{"compound": "Sb2RuFeO6", "space_group": "#12", "method": "DFT (r2SCAN)", "N(E) within ~0.2 eV of EF [states/eV per atom]": 0.337, "spin polarization near the Fermi level [%]": -83.99, "highest spin moment of any atom [μ_B]": 3.876}
{"compound": "ordered Na0.5Li0.5TaO3", "space_group": "#146", "system": "-4.5% uniaxial strain along [11-20]", "method": "PET-OMAD-S (machine-learned potential)", "E(ε) − E(0) [meV atom⁻¹]": 14.11, "stress along the uniaxial loading direction (positive for tension) [GPa]": -8.736}
{"compound": "HfSnO4", "space_group": "#65", "method": "DFT-PBEsol", "energy relative to the R-3m phase [meV atom⁻¹]": -123.8}
{"compound": "LaIrP", "space_group": "I41md", "system": "-0.75% biaxial strain in the (110) plane", "method": "PET-OMAD-S (machine-learned potential)", "remark": "without LO-TO splitting", "maximum zone-center phonon frequency (no LO-TO splitting) [cm^-1]": 350}
{"compound": "GaBSb2", "space_group": "R3m", "method": "DFT-PBEsol", "density [g/cm^3]": 5.871, "mean nearest-neighbour (NN) spacing [angstrom]": 2.370, "lattice constant a [angstrom]": 3.987, "c lattice constant [angstrom]": 19.97, "mean B-site bond distance (CN = 4) [angstrom]": 2.368}
{"compound": "RuNi2Ge6", "space_group": "P-3m1", "system": "on the lattice of RuNi2Si6", "method": "DFT-PBE", "N(E) within ~0.2 eV of EF [states/eV per atom]": 0.339}
{"compound": "HfCo6Ge6", "space_group": "#191", "system": "+2.4% biaxial strain in the (0001) plane", "method": "DFT-PBE", "computed band gap [eV]": 0.00}
{"compound": "NbCrSe2", "space_group": "#187", "system": "+2% biaxial strain in the (10-10) plane", "method": "DFT (r2SCAN)", "remark": "not the ground state", "magnetic moment per atom [μ_B/atom]": 1.10}
{"compound": "LaVO3", "space_group": "R-3c", "system": "+3% shear strain between [11-20] and [1-100]", "method": "DFT-PBEsol", "mean nearest-neighbour (NN) spacing [angstrom]": 2.048, "shortest V–neighbor distance in the first coordination shell [angstrom]": 1.945, "maximum distance from V to its first-shell neighbors [angstrom]": 1.998}
{"compound": "Hf5Nb3C8", "space_group": "P4mm", "method": "DFT-PBEsol", "formation energy from the elements [eV per atom]": -0.86}
{"compound": "zinc sulfide", "space_group": "#186", "system": "-1% biaxial strain in the (0001) plane", "measured": "unstrained ZnS (F-43m): electron mass = 0.2 m_e (infrared cyclotron resonance in pulsed fields)", "method": "DFT-PBEsol", "me* [m0]": 0.17}
{"compound": "Li2PbNBi", "space_group": "#99", "method": "PET-OMAD-S (machine-learned potential)", "remark": "without LO-TO splitting", "maximum zone-center phonon frequency (no LO-TO splitting) [cm^-1]": 571}
{"compound": "GaIn2N3", "space_group": "P3m1", "method": "DFT-PBEsol", "remark": "doubtful: the gap is so narrow that the bands may be crossed or inverted", "computed band gap [eV]": 0.02}
{"compound": "r-boron nitride", "measured": "bulk modulus = 33.4 GPa (rhombohedral, energy-dispersive XRD)", "method": "rev-vdW-DF2", "bulk modulus B0 [GPa]": 140}
{"compound": "GaS", "space_group": "R3m", "system": "on the lattice of GaSe", "measured": "GaS (3-layer polytype, R3m): band gap = 2.53 eV (nanostructure, optical)", "method": "LDA+SOC", "computed band gap [eV]": 0.63}
{"compound": "Mg6SnSb", "space_group": "#38", "method": "DFT-PBEsol", "density [g/cm^3]": 3.491, "mean nearest-neighbour (NN) spacing [angstrom]": 3.054, "lattice constant a [angstrom]": 5.270, "unit-cell edge length b [angstrom]": 6.128, "c lattice constant [angstrom]": 11.38, "mean Sb-site bond distance (CN = 8) [angstrom]": 3.068}
{"compound": "InBSb2", "space_group": "#156", "method": "WC", "N(E) within ~0.2 eV of EF [states/eV per atom]": 0.260, "average Fermi velocity [10⁵ m/s]": 4.931}
{"compound": "cubic lanthanum titanium trioxide", "space_group": "#221", "measured": "a = 3.92 Å (diffraction)", "method": "DFT-PBEsol", "density [g/cm^3]": 6.563, "mean nearest-neighbour (NN) spacing [angstrom]": 2.113, "lattice constant a [angstrom]": 3.902, "mean Ti-site bond distance (CN = 6) [angstrom]": 1.951}
{"compound": "SnSiO4", "space_group": "Pmn21", "method": "DFT-PBE", "me* [m0]": 0.28}
{"compound": "LiAgCl2", "space_group": "#166", "system": "-1% uniaxial strain along [0001]", "method": "DFT-PBEsol", "computed band gap [eV]": 2.45}
{"compound": "ordered Mg0.5Hg0.5Se0.5Te0.5", "space_group": "#160", "system": "-4.5% uniaxial strain along [1-100], other dimensions held", "method": "DFT (r2SCAN)", "remark": "without LO-TO splitting", "maximum zone-center phonon frequency (no LO-TO splitting) [cm^-1]": 272}
{"compound": "ZnAl6SnN8", "space_group": "#6", "system": "-3% uniaxial strain along [010]", "method": "SevenNet-l3i5 (machine-learned potential)", "E(ε) − E(0) [meV atom⁻¹]": 8.455, "stress along the uniaxial loading direction (positive for tension) [GPa]": -8.065}
{"compound": "CaCdCl4", "space_group": "C2/m", "method": "PBE+D3(BJ)", "bulk modulus B0 [GPa]": 20}
{"compound": "Li7Mn4CoO12", "space_group": "C2", "method": "DFT (r2SCAN)", "remark": "not the ground state", "highest spin moment of any atom [μ_B]": 3.654}